We ran r2SCAN+rVV10 on antifluorite Be2B (space group Fm-3m) and found that its cohesive energy is 4.64 eV per atom.

When sinoite (Si2ON2) is calculated with rev-vdW-DF2, the formation energy is -1.7 eV per atom. Experimentally, it has a formation enthalpy of -887.5 kJ/mol, or -1.84 eV/atom (sinoite, 298.15 K).

When orthorhombic Ag2SO4 (space group Fddd, #70) (geometry optimized with r2SCAN) is calculated with RPA, the formation energy is -1.0 eV per atom. As measured, it has a formation enthalpy of -716 kJ/mol (298.15 K, evaluated thermochemical table).

When CdCl2-type CoCl2 is calculated with HSE06+D3 (remark: D3 may have made this false; in its own antiferromagnetic order), the magnetic moment is 0.0 μB per atom.

We ran r2SCAN on rubidium gold iodide (RbAuI3) (space group C2/m, #12) and found that its lattice constant a is 13.487 Å, its lattice constant b is 7.990 Å, its lattice constant c is 8.880 Å and its cell angle β is 117.89 degrees. As measured, RbAuI3 (C2/m) has a = 13.447, b = 7.873, c = 8.767 Å (single crystal, 200 K, single-crystal X-ray diffraction, on the paper's own axes).

We ran PBE on HfAu2 (space group I4/mmm) and found that its magnetic moment is 0.0 μB per atom.

When celestine (SrSO4) (space group Pnma) is calculated with revTPSS, the lattice constant a is 8.407 Å, the lattice constant b is 5.367 Å and the lattice constant c is 6.910 Å. In experiments on it, a = 8.36 Å (synchrotron powder XRD, on the paper's own axes).

We ran r2SCAN+rVV10, corrected for spin-orbit coupling on antifluorite Na2Te and found that its formation energy is -1.1 eV per atom. As measured, it has a formation enthalpy of -84 kcal/mol (298 K).

We ran r2SCANh on CdCl2 (space group R-3m) and found that its lattice constant a is 3.860 Å and its lattice constant c is 18.366 Å. When it is measured, a = 3.844, c = 17.489 Å (C19).

We ran revPBE on Cu12Sb4S13 tetrahedrite and found that its magnetic moment is 0.1 μB per atom.

We ran r2SCAN0 on spinel CdCr2Se4 (space group Fd-3m) (on the r2SCAN structure) and found that its calculated band gap is 2.1 eV. Experiment gives it a band gap of 1.16 eV (20 K).

When potassium tin sulfide (K2Sn2S5) (space group C2/c, #15) is calculated with r2SCAN, the lattice constant a is 11.130 Å, the lattice constant b is 7.835 Å, the lattice constant c is 11.678 Å and the cell angle β is 108.29 degrees.

When SrB6 (space group Pm-3m) is calculated with MS2, the formation energy is -0.5 eV per atom. In experiments on SrB6 (Pm-3m), the formation enthalpy is -50.4 kcal/mol (298 K).

We ran r2SCAN-L on hexagonal NbB2 and found that its formation energy is -0.7 eV per atom. Experimentally, NbB2 (P6/mmm) has a formation enthalpy of -198 kJ/mol (298 K, calorimetry).

We ran r2SCAN+rVV10, Reuss's bound at 300 K on rocksalt EuTe (space group Fm-3m, #225) and found that its bulk modulus is 36 GPa. Measurements on it find a bulk modulus of 40 GPa (298 K).

We ran revPBE on Na2Ti2As2O (space group I4/mmm, #139) and found that its longitudinal speed of sound is 5.21 km/s, its transverse speed of sound is 3.06 km/s and its Debye temperature is 370 K.

We ran PBE+D3 on NaAsSe2 (space group Pbca, #61) and found that its lattice constant a is 5.747 Å, its lattice constant b is 23.784 Å and its lattice constant c is 11.653 Å. In the lab, it shows a = 5.83, b = 24.27, c = 11.82 Å (diffraction, on the paper's own axes).

When orthoferrite YbFeO3 (space group Pnma) is calculated with r2SCAN, the spin moment of Yb is 0.90 μB and the spin moment of Fe is 3.76 μB.

When perovskite RbMnF3 (space group Pm-3m) (on the r2SCAN+U structure) is calculated with r2SCAN+U with independent particles and HSE06's gap, at long wavelengths, the refractive index is 1.51 and the birefringence is 0.000. Experiment gives it a refractive index of 1.478 (at 589 nm).

When rocksalt RbF (space group Fm-3m, #225) is calculated with r2SCAN+D3, the formation energy is -2.9 eV per atom. In the lab, it shows a formation enthalpy of -558 kJ/mol (298 K, thermochemical tables).

We ran AM05 on barium mercury sulfide (Ba2HgS5) (space group Pnma, #62) and found that its volume is 27 Å³ per atom. In experiments on it, the volume is 27.67 Å³/atom (293 K, diffraction).

When sodium β-alumina (NaAl11O17) is calculated with AM05, the elastic constant C33 is 259 GPa, the elastic constant C44 is 40.4 GPa and the elastic constant C66 is 97.7 GPa. Experiment gives NaAl11O17 (P63/mmc) a C33 of 230 GPa (beta alumina, single crystal, optical interferometry), a C44 of 45 GPa (beta alumina, single crystal, optical interferometry) and a C66 of 108 GPa (beta alumina, single crystal, optical interferometry).

We ran PBE+D3 on lutetium iron oxide (LuFe2O4) (space group R-3m, #166) (remark: D3 may have made this false) and found that its calculated band gap is 0.0 eV. In experiments on it, the optical gap is 0.5 eV (roughly, the onset of charge transfer from Fe²⁺ to Fe³⁺, at an unstated temperature, from optical transmittance, on a single crystal).

We ran OFR2 on rocksalt NbC and found that its isotropic shear modulus is 209 GPa, its isotropic Young's modulus is 512 GPa, its isotropic Poisson's ratio is 0.225, its elastic constant C11 is 677 GPa, its elastic constant C12 is 127 GPa and its elastic constant C13 is 127 GPa. In the lab, NbC (Fm-3m) shows a shear modulus of 182 GPa, a Young's modulus of 580 GPa, a Poisson's ratio of 0.21 (fcc), a C11 of 620 GPa (rock salt, single crystal) and a C12 of 200 GPa (rock salt, single crystal).